Task: estimate the SevenNet-0 (machine-learned potential) result for HfSiO₄ (space group Ima2) (+1% uniaxial strain parallel to [100]).
Answer: volume 25.6 Å³/atom
In the lab, unstrained HfSiO4 (I41/amd) shows a volume of 10.73 Å³/atom (diffraction).

Task: estimate the DFT-r2SCAN result for a 2D sheet of ordered PtSe₀.₅Te₀.₅ (remark: doubtful).
Answer: work function 4.72 eV

Task: estimate the PET-OMat-S (machine-learned potential) result for Co₄NbTi (space group F4̄3m).
Answer: formation energy -0.24 eV/atom

Q: What does DFT-PBEsol give for AlScLa₂O₆ (space group P4/mmm) (P = 10 GPa)?
A: The mean electron effective mass is 0.53 m_e.

Q: What does DFT-PBEsol give for a sheet of Ge2PBr (-2.4% biaxial strain in its plane)?
A: The electron affinity is 4.36 eV.

Q: What does AM05 give for ordered MgS₀.₂₅Se₀.₅Te₀.₂₅ (space group P3m1)?
A: The calculated smallest direct gap is 1.560 eV.

Task: estimate the HSE03 result for ZrSiO₄ (space group Cmmm).
Answer: calculated band gap 2.80 eV
In experiments on ZrSiO4 (phase not stated), the band gap is 6.5 eV.

Task: estimate the DFT-PBEsol result for ordered Hf₀.₅Zr₀.₅Se₂ (space group R3̄m) (-3% (0001) biaxial strain).
Answer: density of states within about 0.2 eV of the Fermi level 0.451 states/eV per atom, energy relative to the unstrained cell 27.80 meV/atom and mean in-plane stress, positive in tension -6.412 GPa

Task: estimate the revTPSS result for ordered Ba₀.₅Ca₀.₅NbO₃ (space group P4/mmm) (remark: doubtful).
Answer: density of states within about 0.2 eV of the Fermi level 0.245 states/eV per atom

Q: What does DFT-r2SCAN give for TaNa₃O₈ (space group I4̄2m)?
A: The density is 4.301 g/cm³, the mean distance to the nearest neighbour is 1.763 Å, the lattice constant a is 6.158 Å, the lattice constant c is 7.695 Å and the mean distance from the Na site to its first shell of neighbours is 2.678 Å.

Q: What does LAK give for ordered Sn₀.₂₅Ge₀.₇₅ (space group R3m)?
A: The density of states within about 0.2 eV of the Fermi level is 0.019 states/eV per atom.

Task: estimate the DFT-PBEsol result for ZnEuSi (space group Immm) (under biaxial strain of +1.6% in the (100) plane, other dimensions fixed).
Answer: density of states within about 0.2 eV of the Fermi level 1.780 states/eV per atom, spin polarisation near the Fermi level 91.17 % and largest spin moment on one atom 6.509 μB

Q: What does DFT (LDA) give for Ca2ScNbO6 (space group Pmm2) (remark: doubtful)?
A: The hole mass (harmonic mean over directions) is 1.570 m_e.

Task: estimate the PET-OMat-S (machine-learned potential) result for cubic perovskite ZrMgO₃.
Answer: volume 13.8 Å³/atom

Task: estimate the DFT-PBE result for Ca₄BaSi₃ (space group P4/mmm).
Answer: calculated band gap 0.00 eV

Q: What does DFT (LDA) give for a 2D sheet of SnTe?
A: The formation energy is -0.10 eV/atom.

Task: estimate the PET-OMat-S+D3(BJ) (machine-learned potential) result for ordered InSbS₁.₅Se₁.₅ (space group R3m) (P = 1 GPa).
Answer: volume 23.7 Å³/atom

Task: estimate the HSEsol result for VSeO₅ (space group Pnma).
Answer: largest spin moment on one atom 0.868 μB

Task: estimate the DFT-PBE result for Sn₂CuAuNi₄ (space group R3̄m) (+4.5% (0001) biaxial strain).
Answer: volume 15.3 Å³/atom

Task: estimate the PET-OMat-S+D3(BJ) (machine-learned potential) result for GaCo₄AuS₈ (space group F4̄3m) (P = 4 GPa).
Answer: volume 15.3 Å³/atom

Task: estimate the MACE-MPA-0 (machine-learned potential) result for Ti₂SrGeO₆ (space group P4/mmm).
Answer: bulk modulus 169 GPa

Task: estimate the BLYP result for Ti₂LaKO₆ (space group Fm3̄m).
Answer: volume 12.5 Å³/atom

Task: estimate the r2SCAN+rVV10 result for InGa5Sc2N8 (space group P-42m).
Answer: volume 12.5 Å³/atom

Task: estimate the DFT-PBEsol result for AlGaNP (space group P3m1).
Answer: shear modulus (Hill average) 49.17 GPa, Young's modulus (Hill average) 128.4 GPa, elastic constant C11 161.1 GPa, elastic constant C12 83.91 GPa, elastic constant C13 64.01 GPa and elastic constant C33 253.4 GPa

Task: estimate the TPSS result for VW4Si10 (space group I4/mmm) (at 6 GPa).
Answer: density of states within about 0.4 eV of the Fermi level 0.202 states/eV per atom

Q: What does SevenNet-0 (machine-learned potential) give for Fe3Co2Mn (space group P-3m1) (remark: without LO-TO splitting)?
A: The highest zone-center phonon frequency is 253 cm-1.

Q: What does revPBE give for HgNaP (space group P6₃mc)?
A: The calculated band gap is 0.00 eV.

Task: estimate the DFT-HSE06 result for SnCs₂I₆ (space group Fm3̄m) (-1% uniaxial strain parallel to [001]).
Answer: calculated smallest direct gap 0.711 eV

Task: estimate the SevenNet-0 (machine-learned potential) result for Mg₃SSe₂ (space group I4̄m2).
Answer: bulk modulus 48 GPa

Q: What does PBE+D3(BJ) give for ReMo₃S₅Se₃ (space group P3m1) (-1.6% (0001) biaxial strain)?
A: The density of states within about 0.4 eV of the Fermi level is 0.255 states/eV per atom, the spin polarisation near the Fermi level is 13.47 %, the largest spin moment on one atom is 0.251 μB, the energy relative to the unstrained cell is 6.246 meV/atom and the mean in-plane stress, positive in tension is -3.287 GPa.

Task: estimate the DFT-r2SCAN result for MgSiN₂ (space group P3m1) (remark: without LO-TO splitting).
Answer: highest zone-center phonon frequency 1061 cm-1
In experiments on MgSiN2 (wurtzite-derived orthorhombic, Pna21), the highest zone-centre phonon is 1026 cm⁻¹ (powder, Raman).

Q: What does MACE-MPA-0 (machine-learned potential) give for Sn₂CGe (space group P3m1) (remark: without LO-TO splitting)?
A: The highest zone-center phonon frequency is 493 cm-1.